[DFT-PBE] W₃Ru₃P₂ (No. 6) (remark: doubtful: it includes the strain energy of another functional's geometry): formation energy = -0.06 eV/atom
[DFT-PBE] HfPbCSn (P3m1): density of states within about 0.2 eV of the Fermi level = 0.664 states/eV per atom
[DFT-PBE] ordered Ge₀.₁₂₅Si₀.₈₇₅ (No. 115): lattice constant a = 3.897 Å, lattice constant c = 11.01 Å, density = 2.675 g/cm³, mean distance to the nearest neighbour = 2.380 Å, shortest distance from Si to its first shell of neighbours = 2.373 Å, longest distance from Si to its first shell of neighbours = 2.414 Å
[DFT-PBE] LiAg₂Pb (No. 225): volume = 20.3 Å³/atom
[DFT-PBE] NiPt (No. 141), on the lattice of NiCu: mean distance to the nearest neighbour = 2.518 Å, mean distance from the Pt site to its 12 nearest neighbours = 2.523 Å
[GW (G0W0@LDA)] cubic potassium tantalate, +0.8% biaxial strain in the (001) plane: calculated band gap = 3.52 eV [experiment: unstrained KTaO3 (Pm-3m): band gap = 3.6 eV (powder, diffuse reflectance absorption spectroscopy)]
[DFT (LDA)] TaNbC2 (P-6), +3% biaxial strain in the (0001) plane: density of states within about 0.4 eV of the Fermi level = 0.560 states/eV per atom, energy relative to the unstrained cell = 21.63 meV/atom, mean in-plane stress, positive in tension = 10.29 GPa
[DFT-r2SCAN] TaMoN₂ (No. 156): density of states within about 0.4 eV of the Fermi level = 0.345 states/eV per atom
[DFT (LDA)] Mo₂V₂S₇Te (No. 156): magnetic moment = 0.00 μB/atom
[DFT-PBE] NiAu (No. 12), -3% biaxial strain in the (100) plane, other dimensions held: magnetic moment = 0.22 μB/atom
[vdW-DF-cx] W4GeSi7 (Amm2) (remark: doubtful: it includes the strain energy of another functional's geometry): formation energy = -0.32 eV/atom
[HSE06@PBE] ordered Mg₀.₅Zn₀.₅O (No. 156): calculated band gap = 3.46 eV [experiment: Mg0.5Zn0.5O (alloy): band gap = 4.5 eV (film, metastable solid solution)]